PBEsol gives ordered Hf0.5Zr0.25Ti0.25S2 (I-4) a harmonic average of the effective mass of holes over crystal directions of 0.479 m0.

PBE+U predicts that sarcopside-type Ni3P2O8 (P21/c) (at 9 GPa) has a net spin moment of 0.46 μB/atom.

PBEsol gives lead titanate (Amm2) an atomic volume of 12.3 Å3/atom. Experiment gives PbTiO3 (P4mm) a volume of 12.67 Å³/atom (158 K, diffraction).

PET-OMat-S (machine-learned potential) predicts that nickel oxide (R-3m) has a bulk modulus of 178 GPa. In experiments on it, the bulk modulus is 173.3 GPa (trigonal, single crystal, 296 K, adiabatic, Hill average, ultrasonic pulse).

LDA predicts that B2 GaCo (Pm-3m) (remark: without LO-TO splitting) has a highest optical phonon frequency at Γ of 249 cm-1.

PBE predicts that V3CP (Cmcm) has an atomic volume of 11.4 Å3/atom.

PBEsol gives ordered Zn2Sn0.5Si0.5O4 (F-43m) an enthalpy of formation of -1.65 eV/atom.

LDA predicts that Ga2AlN3 (Fmm2) (remark: doubtful: it includes the strain energy of another functional's geometry) has an enthalpy of formation of -0.55 eV/atom.

PET-OMat-S (machine-learned potential) gives GaRu3 (I4/mmm) an enthalpy of formation of 0.02 eV/atom.

PBE+U gives BiMn3Li2O8 (R-3m) a net spin moment of 0.00 μB/atom.

PBE gives RuTiSr2O6 (P4/mbm) (ε_biax = +2% in the (001) plane, all other strains zero) a N(E) within ~0.4 eV of EF of 0.264 states/eV per atom, a spin polarization ratio near the Fermi energy of -40.62 %, a largest local spin magnetic moment μ_spin of 1.367 μB, a total energy per atom referenced to zero strain of 10.36 meV atom⁻¹ and a mean biaxial stress (tension positive) of 6.816 GPa.

rev-vdW-DF2 predicts that CdSnS2 (P4/nmm) has an enthalpy of formation of -0.36 eV/atom.

r2SCAN gives matlockite PbFCl (remark: without LO-TO splitting) a highest optical phonon frequency at Γ of 295 cm-1.

AM05 gives ordered In0.2Ga0.8As (Imm2) ((001) in-plane biaxial strain of +2%) a total energy per atom referenced to zero strain of 5.910 meV atom⁻¹ and a mean biaxial stress (tension positive) of 1.878 GPa.

PBE gives a 2D form of ordered Sn0.5Ge0.5O (uniaxial strain of +1.2% parallel to the shortest primitive vector) a total energy per atom referenced to zero strain of 0.346 meV atom⁻¹ and a 2D uniaxial stress σ (positive in tension) of 0.371 N/m.

SevenNet-0 (machine-learned potential) predicts that RuNi3Ge4 (Pm) (+2.4% uniaxial strain along [001]) (remark: doubtful: it relaxed to a cell whose proportions differ from the given one's by over 8%) has a total energy per atom referenced to zero strain of 0.813 meV atom⁻¹ and a uniaxial stress (tension positive) of 0.848 GPa.